Computed values

When HfZr3C3N (space group R3m) is calculated with AM05, the mean density of states in a window of roughly ±0.2 eV centred on E$_F$ is 0.168 states/eV per atom.
We ran PET-OMat-S (machine-learned potential) on BeFeNi$_2$ (space group P4/mmm, tetragonal) ((001) biaxial strain, ε = +0.75%) and found that its E$_{strained}$ − E$_{unstrained}$ is 0.818 meV/atom and its avg. in-plane stress (+ = tension) is 1.713 GPa.
When an ultrathin sheet of HfZrSn$_4$S$_{12}$ (+4% uniaxial strain along the shortest lattice vector) is calculated with DFT (PBE), the VBM depth below vacuum is 6.84 eV.
In experiments on Pd3Fe (Pm-3m), the saturation moment per atom is 1.147 μB (experimental moment per unit cell). When L12 Pd$_3$Fe is calculated with DFT (PBE), the magnetic moment per atom is 1.07 μB/atom.
When ZnCrF$_6$ (space group R-3, rhombohedral) is calculated with DFT (PBEsol), the theoretical density is 4.000 g/cm3, the average nearest-neighbour interatomic distance is 1.854 angstrom, the unit cell dimension a is 4.994 angstrom, the unit cell dimension c is 13.34 angstrom and the mean bond length between the Cr site and its 6 nearest neighbours is 1.831 angstrom.
We ran DFT (PBE) on ordered In$_{0.5}$Al$_{0.5}$Sb (space group Cm, monoclinic) and found that its cell volume per atom is 25.8 Å³/atom.
We ran DFT (PBE) on HfTiC2 (space group R-3m) and found that its mean density of states in a window of roughly ±0.2 eV centred on E$_F$ is 0.149 states/eV per atom.
In the lab, unstrained Te (hexagonal (trigonal) tellurium, P3121) shows a highest zone-centre phonon of 141.1 cm⁻¹ (Raman). When trigonal Te (space group P3221) (+3.6% uniaxial strain along [0001]) is calculated with DFT (PBE) (remark: without LO-TO splitting), the highest phonon wavenumber at q = 0 (without LO–TO splitting) is 123 cm-1.
We ran PBE+U on orthorhombic gadolinium nickelate and found that its ΔE$_f$ is -2.45 eV/atom.
When In$_5$Ga$_2$PAs$_6$ (space group R3m, rhombohedral) is calculated with r2SCAN meta-GGA (remark: doubtful: it includes the strain energy of another functional's geometry), the ΔE$_f$ is -0.38 eV/atom.
We ran PET-OMAD-S (machine-learned potential) on antifluorite dipotassium monoxide (+1.6% strain applied along the [111] axis) and found that its lowest zone-center optical phonon frequency (negative if imaginary) is 152.4 cm-1.
When Ba$_2$RuTaO$_6$ (space group P4/mmm, tetragonal) is calculated with DFT (PBEsol), the magnetic moment per atom is 0.10 μB/atom.
In the lab, BaMnSb2 (I4/mmm) shows an ordered moment of 3.95 μB (for Mn, at 4 K, by neutron diffraction, on a single crystal). We ran r2SCAN meta-GGA on BaMnSb2 (space group I4/mmm) (+2.4% biaxial strain in the (100) plane) and found that its max. atomic spin moment m$_s$ is 4.049 μ_B.
We ran DFT-LDA on zinc germanium dinitride (ZnGeN$_2$) (space group P2$_1$/c, monoclinic) (remark: doubtful: it includes the strain energy of another functional's geometry) and found that its ΔE$_f$ is -0.38 eV/atom.
We ran DFT-LDA on SbSI (space group Pnma) (+1.5% uniaxial strain along [001]) (remark: doubtful) and found that its m$_h$* (harmonic average over directions) is 0.551 m_0.
When GaIn$_5$N$_6$ (space group P3m1, trigonal) is calculated with DFT (PBEsol), the unit cell dimension a is 3.479 angstrom, the unit cell dimension c is 16.96 angstrom, the theoretical density is 6.798 g/cm3, the average nearest-neighbour interatomic distance is 2.100 angstrom, the minimum first-shell coordination distance d$_{min}$ of N is 1.931 angstrom and the longest N bond length in the first coordination shell is 2.180 angstrom.
When PdIn$_3$ (space group I4/mmm, tetragonal) is calculated with SevenNet-l3i5 (machine-learned potential), the ΔE$_f$ is -0.10 eV/atom.
Measurements on MgCl2 (R-3m) at ambient pressure find a volume of 21.88 Å³/atom (diffraction). We ran PBE+D3(BJ) on alpha-anhydrous magnesium chloride (space group R-3m, rhombohedral) (at 1 GPa) and found that its cell volume per atom is 21.2 Å³/atom.
We ran SevenNet-l3i5+D3(BJ) (machine-learned potential) on Al2PSb (space group R3m) (at 8 GPa) and found that its cell volume per atom is 21.9 Å³/atom.
When ordered Ta$_{0.5}$Nb$_{0.5}$O$_2$ (space group Cmmm, orthorhombic) (at 8 GPa) is calculated with DFT (PBE), the mean density of states in a window of roughly ±0.2 eV centred on E$_F$ is 0.460 states/eV per atom.
We ran DFT (PBEsol) on InGaAlSb$_3$ (space group Imm2, orthorhombic) (-0.5% strain applied along the [001] axis) and found that its E$_{strained}$ − E$_{unstrained}$ is 0.113 meV/atom and its uniaxial stress σ (positive in tension) is -0.235 GPa.
When LiGaSSe (space group P3m1, trigonal) ((0001) biaxial strain, ε = -1%) is calculated with PBE+D3(BJ), the cell volume per atom is 20.6 Å³/atom.
When CdSnCu2Se4 (space group C2) is calculated with r2SCAN+D3(BJ), the mean density of states in a window of roughly ±0.4 eV centred on E$_F$ is 0.443 states/eV per atom.
We ran PBE+D3(BJ) on AlBNSb (space group P-6m2, hexagonal) and found that its cell volume per atom is 16.1 Å³/atom.
When D023 zirconium trialuminide (+2% biaxial (001) strain at constant perpendicular cell length) is calculated with DFT (PBEsol), the mean density of states in a window of roughly ±0.2 eV centred on E$_F$ is 0.288 states/eV per atom, the E$_{strained}$ − E$_{unstrained}$ is 11.63 meV/atom and the avg. in-plane stress (+ = tension) is 5.159 GPa.
When FeCo2Ni (space group P4/mmm) (on the lattice of FePt2Ni) is calculated with DFT (PBEsol), the mean density of states in a window of roughly ±0.2 eV centred on E$_F$ is 1.168 states/eV per atom, the mean magnitude of the group velocity on the Fermi surface is 2.864 10⁵ m/s, the spin polarization near the Fermi level is -72.26 % and the max. atomic spin moment m$_s$ is 2.867 μ_B.
When Fe$_4$C (space group Pm-3m, cubic) is calculated with DFT-LDA (remark: doubtful), the c$_{44}$ is 111.8 GPa, the Poisson's ratio (Hill) is 0.276, the longitudinal wave velocity of the polycrystalline aggregate is 7.747 km s⁻¹, the isotropic aggregate V$_S$ is 4.306 km s⁻¹ and the Debye temperature from elastic wave velocities is 669.8 K.
Experimentally, Ga2AlN3 (alloy, P63mc) has a band gap of 4.09 eV (film, photoluminescence peak). When Ga$_2$AlN$_3$ (space group P6$_3$mc, hexagonal) is calculated with PBE0@PBE, the calculated minimum direct energy gap is 4.493 eV.
When Mn6AlBSb (space group P-6) (no spin) is calculated with DFT (PBE), the mean density of states in a window of roughly ±0.2 eV centred on E$_F$ is 2.093 states/eV per atom and the energy relative to the FM-initialized state is 222.0 meV per Mn atom.
When ordered Ga$_{0.5}$Al$_{0.5}$Bi (space group P-4m2, tetragonal) is calculated with DFT (PBE), the bulk modulus is 37 GPa.
We ran DFT (PBEsol) on BeZnSeTe (space group P3m1, trigonal) ((0001) biaxial strain, ε = +3%) and found that its effective mass of electrons is 0.24 m_0.
When tantalum monophosphide (TaP) (space group I4$_1$md, tetragonal) is calculated with optB88-vdW, the G$_{VRH}$ is 116.5 GPa, the VRH Young's modulus is 292.9 GPa, the energy per atom referenced to the WC-type structure is -0.840 meV/atom, the Poisson's ratio (Hill) is 0.257, the longitudinal wave velocity of the polycrystalline aggregate is 5.688 km s⁻¹ and the isotropic aggregate V$_S$ is 3.253 km s⁻¹.